compound & space group & system & theory & volume [Å³ per atom] & expt. \\
\hline
orthorhombic KNaTe & Pnma & - & r2SCAN+rVV10 & 33.2 & volume = 33.78 Å³/atom (diffraction) \\
triclinic Cs$_8$Au$_8$RuI$_{15}$Br$_8$ & P1 & - & r2SCAN+rVV10 & 38.2 & - \\
hexagonal Ba$_3$Sn$_{13}$O$_{16}$ & P$\bar{6}$ & spin polarisation off & r2SCANh & 19.0 & - \\
scheelite-type ScVO4 & I41/a & - & r2SCAN+rVV10 & 10.3 & ScVO4 (I41/amd): volume = 11.79 Å³/atom (296 K, diffraction) \\
ThSi2 & I41/amd & - & r²SCAN & 20.5 & volume = 20.35 Å³/atom (diffraction) \\
CuZn2AlSe4 & I-42m & - & r2SCAN+rVV10 & 21.9 & - \\
cubic TlPaO$_3$ & Pm$\bar{3}$m & - & r²SCAN & 16.8 & - \\
rhombohedral Ba$_4$ZnO & R$\bar{3}$m & - & r²SCAN & 40.0 & - \\
rhombohedral Ba$_2$Ni$_2$Si & R$\bar{3}$m & - & r2SCAN+rVV10 & 26.2 & - \\
orthorhombic RaSr$_7$Cu$_{16}$Si$_8$Se$_{32}$ & I222 & - & r2SCANh & 23.9 & - \\
tetragonal CuHg$_2$BSe$_4$ & I$\bar{4}$2m & - & r²SCAN & 22.7 & - \\
tetragonal HfGeSe & P4/nmm & - & r2SCAN+rVV10 & 18.6 & volume = 18.61 Å³/atom (diffraction) \\
orthorhombic Sc$_4$CS$_2$ & Cmmm & - & r²SCAN & 18.4 & - \\
rhombohedral Pt$_3$Cu$_2$ & R$\bar{3}$m & - & r²SCAN & 14.0 & - \\
rhombohedral ordered PbTe$_{0.5}$Se$_{0.5}$ & R$\bar{3}$m & - & r2SCAN+rVV10 & 31.4 & - \\
CsZn4P3 & P4/mmm & - & r²SCAN & 21.4 & volume = 21.56 Å³/atom (200 K, diffraction) \\
tetragonal HoVO$_4$ & I4$_1$/a & - & r²SCAN & 11.6 & HoVO4 (I41/amd): volume = 13.30 Å³/atom (diffraction) \\
rhombohedral ScBr$_3$ & R$\bar{3}$ & - & r2SCAN+rVV10 & 30.0 & - \\
TmVO3 & Pnma & - & r²SCAN & 10.9 & - \\
cubic HfMnCo$_4$ & F$\bar{4}$3m & - & r²SCAN & 12.8 & - \\
orthorhombic Fe$_3$Al$_2$B$_2$ & Cmmm & spin polarisation off & r²SCAN & 9.5 & - \\
orthorhombic Ca$_3$Pt$_4$ZnAl$_6$ & Immm & - & r²SCAN & 19.1 & - \\
tetragonal MnPd$_5$Si & P4/mmm & - & r²SCAN & 15.0 & - \\
monoclinic Ba$_8$Br$_{15}$ & Pm & - & r2SCAN+rVV10 & 34.3 & - \\
orthorhombic Cu$_3$Cd$_2$O$_5$ & Cmmm & - & r²SCAN & 11.5 & - \\
SrPd3Cu2 & P6/mmm & - & r²SCAN & 17.4 & - \\
tetragonal CaFeO$_2$ & P$\bar{4}$2$_1$m & - & HSE06 & 12.8 & CaFeO2 (P4/mmm): volume = 12.69 Å³/atom (diffraction) \\
triclinic Ta$_7$Nb$_8$C$_{16}$Bi & P$\bar{1}$ & - & r²SCAN & 11.5 & - \\
orthorhombic Pd$_5$Al$_2$Si & Pbam & - & r²SCAN & 14.2 & - \\
orthorhombic Y$_3$C & Immm & - & rev-vdW-DF2 & 25.0 & - \\
RhGeTe & Pbca & - & r2SCAN+rVV10 & 19.6 & - \\
AuBe5-type UNi$_5$ & - & - & r²SCAN & 12.6 & - \\